DFT results

cubic perovskite PbMnO3 was studied in r2SCAN+U, where its energy of formation equals -1.6 eV per atom.
FeNiP [P-62m] was studied in r²SCAN, where its energy of formation equals -0.4 eV per atom.
Within GGA-PBE, SrBiTaO6 [P312] is found to have an energy of formation of -2.1 eV per atom.
Hf2CuCd [P4mm] was studied in r²SCAN, where its energy of formation equals -0.1 eV per atom.
Within r²SCAN, Sr2PtH6 [Cmce] is found to have an energy of formation of -0.7 eV per atom.
Within r²SCAN, Er2(C2O4)(HPO3)2·4H2O [P-1] is found to have an energy of formation of -1.8 eV per atom.
BaRu2Al9 [P6/mmm] was studied in r²SCAN, where its energy of formation equals -0.5 eV per atom.
Experiment gives CrSi2 (P6222) a formation enthalpy of -80 kJ/mol, or -0.276 eV/atom (298 K). Within r²SCAN, hexagonal CrSi2 is found to have an energy of formation of -0.2 eV per atom.
BaCa2Mg3Si3 [P4/nmm] was studied in GGA-PBE, where its energy of formation equals -0.4 eV per atom.
Within r²SCAN, PaRu3B [Pm-3m] is found to have an energy of formation of -0.6 eV per atom.
Within r²SCAN, Hf4NS [P63/mmc] is found to have an energy of formation of -1.2 eV per atom.
Ca2(PO4)Cl [Pbcm] was studied in r²SCAN, where its energy of formation equals -3.1 eV per atom.
As measured, WO3 (α) has a formation enthalpy of -842.9 kJ/mol (298 K). Within r2SCAN+rVV10, WO3 [P21/c] is found to have an energy of formation of -2.3 eV per atom.
NbRuB [Pmma] was studied in r²SCAN, where its energy of formation equals -0.6 eV per atom.
As measured, RhPb (P6/mmm) has a formation enthalpy of -33 kJ/mol (high-temperature direct synthesis calorimetry). CoSn-type RhPb was studied in GGA-PBE, where its energy of formation equals -0.1 eV per atom.
Within r²SCAN, NaCuNb2S4 [R-3m] is found to have an energy of formation of -1.2 eV per atom.
Within r²SCAN, Gd3Ni2 [C2/m] is found to have an energy of formation of -0.3 eV per atom.
CsHf3Pd5 [Amm2] was studied in r2SCAN+rVV10, where its energy of formation equals -0.5 eV per atom.
Within r²SCAN, ErCuH [R-3m] is found to have an energy of formation of -0.4 eV per atom.
Within r²SCAN, Mn3Al5 [I4/mmm] is found to have an energy of formation of -0.3 eV per atom.
NaHf4SiSb2 [I4/mcm] was studied in r²SCAN, where its energy of formation equals -0.6 eV per atom.
Within r²SCAN, Pd2HfIn [Fm-3m] is found to have an energy of formation of -0.7 eV per atom.
Cu8Sn2Se2S7 [P1] was studied in r²SCAN, where its energy of formation equals -0.3 eV per atom.
Within r2SCAN+rVV10, SrAuBi [P63mc] is found to have an energy of formation of -0.8 eV per atom.
La2TiSeS4 [Pnma] was studied in r2SCAN+rVV10, where its energy of formation equals -2.1 eV per atom.
In the lab, Cs2ZnCl4 (Pnma) shows a formation enthalpy of -1.9847 eV/atom (298.2 K, solution calorimetry). Within r²SCAN, Cs2ZnCl4 [Pnma] is found to have an energy of formation of -2.0 eV per atom.
Within HSE06+D3, Bi2Hg5Si4F36 [P-3m1] is found to have an energy of formation of -2.3 eV per atom.
Within r²SCAN, PaO(PO4) [C2/c] is found to have an energy of formation of -3.2 eV per atom.
Within GGA-PBE, LaIrAl [Pnma] is found to have an energy of formation of -0.8 eV per atom.
Within r²SCAN, anti-ThCr2Si2-type La2BiO2 is found to have an energy of formation of -2.9 eV per atom.
ThInPo [P-3m1] was studied in r²SCAN, where its energy of formation equals -0.7 eV per atom.
Within GGA-PBE, BaHg [Pm-3m] is found to have an energy of formation of -0.6 eV per atom.